First-principles data

As2F2O6Zr [P-3m1] was studied in r²SCAN+D3(BJ) (remark: doubtful), where its hole conductivity effective mass (directional harmonic mean) equals 2.334 m₀. Within PET-OMat-S (machine-learned potential), LuZr3 [P-6m2] (remark: without LO-TO splitting) is found to have a top zone-centre optical mode of 157 1/cm. MgPb4Se5 [C2/m] was studied in hybrid DFT (HSE06), where its E_form equals -0.74 eV atom⁻¹. Cu2Mo [C2/c] was studied in DFT (PBEsol), where its longitudinal wave speed cL in a polycrystal equals 5.206 km/s, its polycrystalline transverse sound velocity equals 2.106 km/s and its Debye temperature (elastic) equals 303.5 K. Within DFT (r2SCAN), AsRhS [P213] is found to have a B0 of 155 GPa. roquesite (copper indium disulfide) ((001) in-plane biaxial strain of -1.5%) was studied in DFT (r2SCAN), where its average volume per atom equals 21.0 Å³/atom. In the lab, unstrained CuInS2 (I-42d) shows a volume of 21.04 Å³/atom (diffraction). Within HISS, Ni2SeO [Fmmm] (remark: doubtful) is found to have a calculated bandgap of 1.98 eV. AgAl3 [Pmmm] was studied in HSEsol, where its calculated bandgap equals 0.00 eV. ordered AgBTeS0.5Se0.5 [C2] was studied in DFT (PBEsol), where its average volume per atom equals 19.9 Å³/atom. PbS6Sn5 [C2/m] was studied in mBJ (remark: doubtful: so small a gap may close between the k-points), where its calculated bandgap equals 0.06 eV. W2RuCuAl8 [P312] was studied in DFT (r2SCAN), where its calculated density equals 7.069 g/cm³, its mean NN distance equals 2.694 Å, its a equals 4.821 Å, its cell parameter along the c axis equals 8.733 Å and its mean distance d_avg of the 12 nearest atoms from the Ru site equals 2.744 Å. ordered AgTa0.5Nb2.5O8 [P1] was studied in HSE06+BSE, where its binding energy Eb of the lowest-energy direct exciton equals 0.461 eV, its optical gap (lowest bright exciton) equals 2.764 eV and its 589 nm refractive index with excitonic contributions included equals 2.506.